First-principles data

compound; symmetry; system; expt.; functional; remark; atomic volume [Å³ per atom]
cubic perovskite CaSnO3; Pm-3m; -; volume 10.97 Å³/atom (diffraction); MS2; -; 13.0
HgCdSTe; P3m1; -; -; PBE; -; 31.8
rock-salt vanadium nitride; -; -; volume 8.77 Å³/atom (diffraction); PW91; -; 8.8
Ni2Co2GeSi3; Pm; -; -; SevenNet-l3i5 (machine-learned potential); doubtful: it relaxed to a cell whose proportions differ from the given one's by over 8%; 12.3
strontium lead niobium oxide (SrPbNb2O6); P4/mmm; -; -; MACE-MPA-0 (machine-learned potential); -; 13.7
Mn-Fe compound MnFe3; P4/mmm; -; -; PET-OMat-S (machine-learned potential); -; 11.2
sodium indium telluride (NaInTe2); I4/mcm; -; volume 31.53 Å³/atom (diffraction); PET-OMAD-S+D3(BJ) (machine-learned potential); -; 27.6
rutile SnO2; P42/mnm; +2% biaxial strain in the (001) plane; unstrained SnO2 (P42/mnm): volume 11.92 Å³/atom (diffraction); MACE-MPA-0 (machine-learned potential); -; 12.9
B2 GaNi; Pm-3m; -; volume 12.09 Å³/atom (diffraction); LDA; -; 11.6
AlScCO; P63mc; -; AlScCO (R-3m): volume 11.55 Å³/atom (293 K, diffraction); PBEsol; -; 11.5
Al2Ga4P3Sb3; P-4m2; uniaxial strain ε = -1.2% along [110]; -; PBE; -; 25.0
molybdenum cobalt silicide (MoCoSi); F-43m; -; -; PBEsol; -; 13.8
phenacite-type germanium nitride; -; uniaxial strain ε = +0.75% along [1-100]; -; PBE; -; 13.0
PbSi4C3Ge2; P3m1; -; -; rVV10; -; 15.8
BiSbTe3; R3m; -; -; PBE+D3; -; 33.2
hcp Re; P63/mmc; -; volume 14.71 Å³/atom (diffraction); PBEsol; -; 14.6
Pb4ZnSSe4; I4mm; -; -; LDA; -; 25.1
AlGaNAs; P-6m2; -; -; PBE; -; 17.4
sodium lithium magnesium fluoride (NaLiMg2F6); Amm2; +1% (100) biaxial strain; -; PET-OMat-S (machine-learned potential); -; 11.2
Ta2NbC2Si; P-3m1; -; -; PBEsol; -; 12.9
barium strontium zirconium oxide (Ba2SrZr3O9); P4/mmm; -; -; SevenNet-l3i5 (machine-learned potential); -; 15.2
gold tin antimonide (Au4SnSb); R3; pressure: 8 GPa; -; PBE; -; 19.7
Hf2TiSe6; R-3; -1.2% uniaxial strain along [11-20]; -; PBE+D3(BJ); -; 22.9
L12 PtCo3; -; pressure: 10 GPa; -; PBEsol; -; 11.3
γ-CuTi; P4/nmm; -; volume 14.22 Å³/atom (diffraction); PBE; -; 14.4
CuInF2Cl2; P4mm; -; -; r2SCAN+rVV10; -; 16.3
ordered CdS0.8Se0.2; Cm; +3% (010) biaxial strain; -; Stillinger-Weber (force field); -; 26.5
P3Sb; Pm; -; -; PET-OMat-S (machine-learned potential); doubtful: it relaxed to a cell whose proportions differ from the given one's by over 8%; 21.9
ordered W0.75Mo0.25Si2; C2/m; pressure: 10 GPa; -; PBE; -; 13.1
chromium disulfide; Pnnm; -; -; PBE; -; 14.4
gallium(II) sulfide; P-6m2; -; GaS (P63/mmc): volume 21.57 Å³/atom (diffraction); CHGNet 0.3.0+D3(BJ) (machine-learned potential); -; 20.7
ordered Ga0.5Al0.5N; Pmn21; -3% (100) biaxial strain; -; PBEsol; -; 10.5